Calculations on Cd5S4Se (R3m) with DFT-PBE yield a volume of 26.8 Å³ per atom. Calculations on Bi2Te3 (R-3m) (-1% biaxial strain in the (0001) plane) with GFN1-xTB (tight binding) yield a volume of 30.1 Å³ per atom. In the lab, unstrained Bi2Te3 (R-3m) shows a volume of 33.95 Å³/atom (diffraction). With DFT-PBE, we obtain for SnCe3O8 (No. 123) a density of 7.035 g/cm³, a mean distance to the nearest neighbour of 2.324 Å, a lattice constant a of 3.815 Å, a lattice constant c of 10.82 Å and a mean distance from the Sn site to its 8 nearest neighbours of 2.290 Å. With GW (G0W0 from PBE), we obtain for ordered Ge0.5Si0.5O2 (No. 65) (+1.5% uniaxial strain along [100], other dimensions held) a calculated band gap of 5.34 eV. With DFT-PBEsol, we obtain for NiCo4Rh (No. 156) (at 6 GPa) a volume of 10.8 Å³ per atom. With DFT-PBE, we obtain for wurtzite SiGe (P63mc) (-1.2% biaxial strain in the (11-20) plane) a calculated band gap of 0.18 eV. Experimentally, Si0.5Ge0.5 (alloy, amorphous) has an optical gap of 1.43 eV (film, hydrogenated a-Si,Ge:H, about 50 at.% Ge, magnetron sputtered, Tauc plot). Calculations on FeCoPt2 (F-43m) with revPBE yield a net magnetic moment of 1.36 μB per atom. With rev-vdW-DF2, we obtain for zinc-blende GaN (No. 216) (+2% biaxial strain in the (110) plane) a hole mass (harmonic mean over directions) of 0.278 m_e, an energy relative to the unstrained cell of 10.87 meV/atom and a mean in-plane stress, positive in tension of 7.166 GPa. As measured, unstrained GaN (phase not stated) has a hole mass of 0.6 m_e (4 K). With mBJ, we obtain for ZnCd2Te3 (No. 8) (+1% uniaxial strain along [001], other dimensions held) a hole mass (harmonic mean over directions) of 0.326 m_e. With DFT-PBEsol, we obtain for AlIn2As3 (No. 156) a bulk modulus of 61 GPa. Calculations on Sn2NiCu2Ag3 (No. 38) with DFT-PBEsol yield a lattice constant a of 4.447 Å, a lattice constant b of 5.654 Å, a lattice constant c of 10.10 Å, a density of 9.765 g/cm³, a mean distance to the nearest neighbour of 2.698 Å and a shortest distance from Cu to its first shell of neighbours of 2.606 Å. Calculations on a sheet of HfSeO with DFT (LDA) (remark: doubtful) yield an electron affinity of 3.22 eV. Calculations on PdBa4O6 (No. 167) with DFT-PBE yield a formation energy of -2.12 eV per atom. With hybrid DFT (HSE06), we obtain for ordered Hf0.5Zr0.5Cl4 (No. 3) (at 2 GPa) a calculated band gap of 4.62 eV. Calculations on Al2InPAs2 (No. 119) (at 2 GPa) with HSE06@PBE yield a calculated smallest direct gap of 2.046 eV. With DFT-PBEsol, we obtain for Al2CdO4 (No. 160) a density of 5.009 g/cm³, a mean distance to the nearest neighbour of 1.908 Å, a lattice constant a of 5.698 Å, a lattice constant c of 16.30 Å and a mean distance from the Al site to its first shell of neighbours of 1.902 Å.